First-principles data

- NbSiAs (space group P4/nmm): r²SCAN lattice parameter a 3.503 Å, c-axis lattice parameter 7.920 Å [measured: a = 3.491, c = 7.899 Å]
- YRu3B2 (space group P6/mmm): r²SCAN lattice parameter a 5.476 Å, c-axis lattice parameter 3.020 Å [measured: a = 5.471, c = 3.027 Å (295 K, powder X-ray diffraction)]
- yttrium-doped zinc blende GaN, 4.17 at.% on the cation sublattice, zero pressure, one Ga46Y2N48 SQS: r²SCAN (remark: not checked against measurements) lattice parameter a 4.530 Å
- LiCa2Si3 (space group Pnnm), axis convention c < a < b: r²SCAN lattice parameter a 10.499 Å, cell length b 11.229 Å, c-axis lattice parameter 4.376 Å [measured: a = 10.5, b = 11.24, c = 4.39 Å (diffraction, on the paper's own axes)]